Calculated properties

According to PBE, damiaoite (PtIn$_2$) (remark: without LO-TO splitting) has a top optical phonon of 130 cm⁻¹.
At the revTPSS level, NbBGe$_2$ (space group R3m, no. 160) shows a density of states within about 0.2 eV of the Fermi level of 0.331 states/eV per atom and a mean Fermi velocity of 6.580 10⁵ m/s.
At the SevenNet-0 (machine-learned potential) level, SrFe$_2$HfO$_6$ (space group Imm2, no. 44) (remark: not the ground state) shows a volume of 12.0 Å³ per atom.
Experiment gives HgS (phase not stated) a formation enthalpy of -13.9 kcal/mol, or -0.301 eV/atom (298 K). According to PET-OMat-S (machine-learned potential), HgS (space group P6$_3$mc, no. 186) (initial space group P63mc, form 2) has an energy of formation of -0.12 eV per atom.
According to PBE, CsYSn2O6 (space group P4/mmm) has an energy of formation of -1.94 eV per atom.
At the PET-OMat-S (machine-learned potential) level, NbMo (space group R-3m, no. 166) shows a lowest optical phonon at the zone centre (negative if imaginary) of 169.0 cm⁻¹.
Measurements on CePt2Si2 (P4/nmm) find a = 4.25, c = 9.8 Å (powder). At the PBE level, CePt2Si2 (space group P4/nmm) shows a density of 10.93 g/cm³, a mean distance to the nearest neighbour of 2.601 Å, a lattice constant a of 4.257 Å, a lattice constant c of 9.830 Å and a mean distance from the Ce site to its 16 nearest neighbours of 3.248 Å.
As measured, ZrN (Fm-3m) has a formation enthalpy of -365.3 kJ/mol (298 K, NIST-JANAF thermochemical tables). According to MACE-MPA-0 (machine-learned potential), ZrN (space group P6$_3$/mmc, no. 194) has an energy of formation of -1.41 eV per atom.
At the revPBE level, a 2D sheet of NbSe$_2$ shows a work function of 5.45 eV.
Experiment gives Fe3Sn (P63/mmc) a volume of 13.98 Å³/atom (diffraction). According to rSCAN, Fe$_3$Sn (space group Fm-3m, no. 225) has a volume of 13.7 Å³ per atom.
According to PBEsol, ordered Ge$_{0.25}$Si$_{0.75}$ (space group R3m, no. 160) (ε$_{biax}$ = +0.75% in the (0001) plane) has a lattice constant a of 3.909 Å, a lattice constant c of 18.94 Å, a density of 3.119 g/cm³, a mean distance to the nearest neighbour of 2.369 Å, a shortest distance from Si to its first shell of neighbours of 2.351 Å and a longest distance from Si to its first shell of neighbours of 2.403 Å.
At the PBE level, a sheet of MoO2 (+1% biaxial strain in its plane) shows an energy relative to the unstrained cell of 4.563 meV/atom and a mean in-plane stress, positive in tension of 3.079 N/m.
According to MACE-MPA-0 (machine-learned potential), Mn$_3$Fe$_3$Ga$_2$C$_2$ (space group P-4m2, no. 115) (remark: without LO-TO splitting) has a top optical phonon of 630 cm⁻¹.
At the MACE-MPA-0 (machine-learned potential) level, AuLi7O4 (space group R-3m) shows a volume of 13.3 Å³ per atom.
According to PET-OMat-S (machine-learned potential), Sc$_2$Fe$_3$Ga (space group P6$_3$/mmc, no. 194) (remark: without LO-TO splitting) has a top optical phonon of 288 cm⁻¹.
At the PBEsol level, VCo2Al (space group Fm-3m) shows a lowest optical phonon at the zone centre (negative if imaginary) of 228.3 cm⁻¹.
According to PBEsol, ordered HgS0.25Se0.25Te0.5 (space group Pm) has a volume of 30.9 Å³ per atom.
At the r²SCAN+D3(BJ) level, TaMoS$_2$Se$_2$ (space group P3m1, no. 156) shows a volume of 20.0 Å³ per atom.
As measured, CrB (Cmcm) has a = 2.967, b = 7.853, c = 2.927 Å (polycrystal, X-ray diffraction, on the paper's own axes). As measured, unstrained CrB (Cmcm) has a density of 6.2 g/cm³ (single crystal). At the PBEsol level, CrB (space group Cmcm) (-0.8% biaxial strain in the (001) plane) shows a lattice constant a of 2.869 Å, a lattice constant b of 7.712 Å, a lattice constant c of 2.907 Å, a density of 6.485 g/cm³, a mean distance to the nearest neighbour of 1.951 Å and a shortest distance from Cr to its first shell of neighbours of 2.135 Å.
According to CHGNet 0.3.0+D3(BJ) (machine-learned potential), tetragonal perovskite SrZrO$_3$ (ε$_{biax}$ = -1.2% in the (001) plane) has an energy relative to the unstrained cell of 3.516 meV/atom and a mean in-plane stress, positive in tension of -3.371 GPa.
According to PET-OMAD-S (machine-learned potential), MgCd$_5$S$_3$Se$_3$ (space group P3m1, no. 156) (ε$_{biax}$ = -1.5% in the (0001) plane) has an energy relative to the unstrained cell of 3.186 meV/atom and a mean in-plane stress, positive in tension of -1.314 GPa.
According to PET-MAD-S 1.6 (machine-learned potential), PbGe$_2$SnTe$_5$ (space group P3m1, no. 156) (P3m1 ordering, 10% unlike pairs) (remark: doubtful: it includes the strain energy of another functional's geometry) has an energy relative to the P3m1 order with 20% unlike pairs of 9.593 meV/atom.
According to MACE-MPA-0 (machine-learned potential), Sr2RuSnO6 (space group C2/m, monoclinic) (remark: without LO-TO splitting) has a top optical phonon of 668 cm⁻¹.
At the PBEsol level, ordered GaAs$_{0.5}$Sb$_{0.5}$ (space group P-4m2, no. 115) (at 1 gigapascals) shows a volume of 25.3 Å³ per atom.
At the PBE+D3(BJ) level, HfZr2Se6 (space group C2/m) (+0.8% uniaxial strain along [100]) shows a lattice constant a of 19.52 Å, a lattice constant b of 3.734 Å, a lattice constant c of 6.041 Å, a density of 6.298 g/cm³, a mean distance to the nearest neighbour of 2.677 Å and a shortest distance from Hf to its first shell of neighbours of 2.669 Å.
At the GFN1-xTB (tight binding) level, ZrSi$_5$N$_8$ (space group Pm, no. 6) shows a hole mass (harmonic mean over directions) of 2.100 m_e, a shear modulus (Hill average) of 52.44 GPa, a Young's modulus (Hill average) of 141.2 GPa, a Poisson's ratio (Hill average) of 0.346 and a longitudinal speed of sound in a polycrystal of 8.109 km/s.
Experiment gives Se (P3221) a C33 of 74.1 GPa, a C44 of 18.3 GPa (at room temperature, on a single crystal), a Poisson's ratio of 0.27 (from measured elastic constants, ultrasonic), a longitudinal speed of sound of 3350 m/s, or 3.35 km/s (293 K) and a Debye temperature of 150 K (hexagonal, low-temperature value). Experiment gives Se (amorphous) a transverse speed of sound of 0.96 km/s (290 K). According to LDA, gray selenium (Se) has an elastic constant C33 of 116.4 GPa, an elastic constant C44 of 49.35 GPa, a Poisson's ratio (Hill average) of 0.226, a longitudinal speed of sound in a polycrystal of 3.605 km/s, a transverse speed of sound in a polycrystal of 2.146 km/s and an elastic Debye temperature of 248.4 K.
According to MACE-MPA-0 (machine-learned potential), SnCuO$_2$ (space group Pm, no. 6) has a shear modulus (Hill average) of 32.92 GPa and a Young's modulus (Hill average) of 86.76 GPa.
At the PBE level, VW2N3 (space group Amm2) (+2.25% shear strain between [010] and [100]) shows a density of states within about 0.2 eV of the Fermi level of 0.517 states/eV per atom, an energy relative to the unstrained cell of 2.533 meV/atom and a shear stress of 3.625 GPa.
At the RPBE level, GaSi2VO8 (space group I-4m2) shows a volume of 9.9 Å³ per atom.
According to HSE06+D3(BJ), a 2D sheet of ScSbSe$_2$Te has a calculated band gap of 1.04 eV.
At the PET-MAD-S 1.6 (machine-learned potential) level, Si3C2Ge (space group P3m1) shows a bulk modulus of 148 GPa.